- spinel MnFe2O4 (space group No. 227): PBE formation energy -1.33 eV atom⁻¹ [measured: formation enthalpy -1.814 eV/atom (spinel, 298 K, galvanic cell EMF)]
- Na2NiSe2 (space group No. 36): r2SCAN formation energy -0.88 eV atom⁻¹
- Sr(N3)2 (space group I4/mmm): r2SCAN formation energy -0.18 eV atom⁻¹ [measured: Sr(N3)2 (Fddd): formation enthalpy 7.2 kJ/mol (298 K)]
- Rb2Ni3As4 (space group No. 69): r2SCAN+rVV10 formation energy -0.04 eV atom⁻¹
- LiI (space group No. 156): HSE06 formation energy -1.27 eV atom⁻¹ [measured: LiI (cubic, Fm-3m): formation enthalpy -270.3 kJ/mol (298 K)]
- LiNiO2 (space group No. 141): r2SCAN formation energy -1.54 eV atom⁻¹ [measured: LiNiO2 (R-3m): formation enthalpy -593.2 kJ/mol (powder, 298 K, high-temperature oxide melt drop solution calorimetry)]
- GdMg6Ag (space group No. 225): r2SCAN formation energy 0.04 eV atom⁻¹
- In2Te3 (space group No. 12): r2SCAN+rVV10 formation energy -0.38 eV atom⁻¹ [measured: In2Te3 (F-43m): formation enthalpy -191.7 kJ/mol]
- ZnCrF7 (space group No. 74): r2SCAN+U formation energy -2.39 eV atom⁻¹
- Mn3FeGaS6 (space group No. 173): r2SCAN formation energy -0.88 eV atom⁻¹
- ZrCoOsGa (space group No. 216): r2SCAN formation energy -0.33 eV atom⁻¹
- BiCdO2I (space group I4mm): r2SCAN+rVV10 formation energy -1.16 eV atom⁻¹
- GdNi2RhB (space group No. 123): r2SCAN formation energy -0.48 eV atom⁻¹
- CdBe3Te4 (space group No. 121): r2SCAN+rVV10 formation energy -0.44 eV atom⁻¹
- Cs2WSe4 (space group I41/a): r2SCAN formation energy -1.00 eV atom⁻¹
- Ba2GaO3Cl (space group No. 129): r2SCAN+rVV10 formation energy -2.74 eV atom⁻¹